Computed values

formula, symmetry, system, method, remark, result, lab value
In2NAs, P3m1, -, SCAN, doubtful, mean Fermi velocity 3.879 10⁵ m/s, -
GaInSe2, "R3m, rhombohedral", "biaxial ε∥ = +1%, (0001) plane", LDA, -, lowest optical phonon at the zone centre (negative if imaginary) 47.16 cm⁻¹, -
Al3YO6, "C2/m, monoclinic", -, MACE-MPA-0 (machine-learned potential), -, bulk modulus 138 GPa, -
Al10MoW, "P312, trigonal", "ε_[1-100] = +1%, uniaxial", LDA, -, density of states within about 0.4 eV of the Fermi level 0.198 states/eV per atom, -
SiS2, "P6_222, hexagonal", -, PBEsol, -, lattice constant a 6.262 Å; lattice constant c 6.900 Å; density 1.960 g/cm³; mean distance to the nearest neighbour 2.143 Å, SiS2 (Ibam): density = 2 g/cm³
SnP3, "R-3m, rhombohedral", under an applied pressure of 2 GPa, revTPSS, -, density of states within about 0.2 eV of the Fermi level 0.224 states/eV per atom, -
InS, -, sheet, HSE06@PBE, -, theoretical smallest direct gap 2.547 eV, -
MnHgSe2, Cm, -, PBE0, -, magnetic moment 0.00 μB/atom, -
TiO2, "P4_2/mnm, tetragonal", using the GeO2 cell parameters, PBE, -, static dielectric constant 103.0, "unstrained TiO2 (rutile, P42/mnm): static permittivity = 85 (ceramic)"
Cu, -, -, PET-OMat-S (machine-learned potential), -, longitudinal speed of sound in a polycrystal 4.847 km/s; transverse speed of sound in a polycrystal 2.337 km/s; elastic Debye temperature 343.7 K, "longitudinal speed of sound = 4.7 km/s (polycrystal, 293 K), transverse speed of sound = 2250 m/s (polycrystal, ultrasonic), Debye temperature = 343 K (compiled low-temperature limit)"
AgCuAl, P3m1, at 6 GPa, PBEsol, -, volume 13.9 Å³/atom, -
SnCdO3, "R32, rhombohedral", -, LDA, -, theoretical band gap 0.31 eV, SnCdO3 (Pnma): optical gap = 3.0 eV (at an unstated temperature)
AlIn2Sc2N5, "R3m, rhombohedral", "biaxial ε∥ = +1.6%, (0001) plane", PBEsol, -, theoretical smallest direct gap 1.614 eV, -
cubic perovskite RuSrO3, -, -, PW91, not the ground state, magnetic moment 0.38 μB/atom, RuSrO3 (orthorhombic): saturation moment per atom = 0.28 μB (low temperature)
Cd2MgP2, "P-3m1, trigonal", under an applied pressure of 6 GPa, PBEsol, -, electron effective mass 0.21 m_e, -
SnCoAg2, "Fm-3m, cubic", -, PBE, "doubtful: the run may have ended in a false, metastable or unconverged electronic or spin state", volume 17.7 Å³/atom, -
GeC, -, "sheet, +1.6% uniaxial strain along a shortest lattice vector", MS2, -, theoretical smallest direct gap 2.259 eV, -
Al2Ga2P3As, "Amm2, orthorhombic", "ε_[010] = +1.2%, uniaxial", PBE, -, "energy relative to the unstrained cell 1.111 meV/atom; uniaxial stress, positive in tension 1.430 GPa", -
BiLi3, "P6_3/mmc, hexagonal", -, PBE+D3, -, hole mass (harmonic mean over directions) 0.241 m_e, -
Mo3W2Ta2, "C2/m, monoclinic", -, r2SCAN, -, formation energy -0.10 eV/atom, -
Hf2SnBaO6, "P4/mmm, tetragonal", -, PBE+U, doubtful, hole mass (harmonic mean over directions) 1.438 m_e, -
MnZrBa2O6, "P4/mmm, tetragonal", -, PET-OMat-S (machine-learned potential), -, elastic constant C44 88.18 GPa, -
AlIn2N3, "P6_3mc, hexagonal", -, PBEsol, -, volume 13.8 Å³/atom, -
AlInP2, "P-4m2, tetragonal", -, LDA, -, volume 22.3 Å³/atom, -
MoSeTe, "P-6m2, hexagonal", "biaxial ε∥ = -4.5%, (0001) plane", HSE06@PBE, -, theoretical smallest direct gap 1.213 eV, -
elpasolite Cs2LiYCl6, Fm-3m, at 1.5 GPa, PBE, -, lattice constant a 10.39 Å; density 3.400 g/cm³; mean distance to the nearest neighbour 2.797 Å, "Cs2LiYCl6 (Fm-3m) at ambient pressure: a = 10.486 Å (diffraction), density = 3.31 g/cm³"
Pb2SnTiO6, Pmm2, +6.75% shear strain between [100] and [001], r²SCAN+rVV10, -, electron effective mass 0.84 m_e, -
GeSi2, P-3m1, -, GFN1-xTB (tight binding), -, lowest optical phonon at the zone centre (negative if imaginary) 60.66 cm⁻¹, -
Pd3PtGe2Si2, "Pm, monoclinic", sheared by +4.5% between the [010] and [001] axes, r2SCAN, -, density of states within about 0.2 eV of the Fermi level 0.244 states/eV per atom; energy relative to the unstrained cell 7.530 meV/atom; shear stress 3.370 GPa, -
Zn8S7Se, Pm, +3% uniaxial strain along [010], PET-MAD-S 1.6+D3(BJ) (machine-learned potential), -, "energy relative to the unstrained cell 4.580 meV/atom; uniaxial stress, positive in tension 2.551 GPa", -
Cd2Pb8S5Te5, "Cm, monoclinic", "ε_[100] = -2%, uniaxial", r2SCAN, -, electron effective mass 0.27 m_e, -
HfSSe, "P3m1, trigonal", "ε_[11-20] = -1%, uniaxial", PET-OMAD-S+D3(BJ) (machine-learned potential), -, "energy relative to the unstrained cell 0.843 meV/atom; uniaxial stress, positive in tension -1.207 GPa", -